ZnAs2 (P21/c): theory against experiment

Formation energy: measured: -73.61 kJ/mol, or -0.2543 eV/atom (formation enthalpy, emf of a molten-salt cell); -7.6 kcal/mol, or -0.11 eV/atom (formation enthalpy, 298 K) | calculated: LAK -0.261 eV/atom; MS2 -0.144 eV/atom; AM05 -0.124 eV/atom; B3LYP -0.247 eV/atom; r2SCAN+rVV10 -0.201 eV/atom; r²SCAN -0.223 eV/atom; GGA-PBEsol -0.107 eV/atom; r2SCAN+D4 -0.215 eV/atom; r2SCANh -0.244 eV/atom; GGA-PBE -0.161 eV/atom; PET-OMat-S+D3(BJ) (machine-learned potential) -0.06 eV/atom; PBE0 -0.232 eV/atom; PET-MAD-S 1.6+D3(BJ) (machine-learned potential) -0.211 eV/atom; LDA -0.106 eV/atom
Electron mass: measured: 0.35 m_e (monoclinic) | calculated: r²SCAN 0.17 m_e; r2SCAN+rVV10 0.17 m_e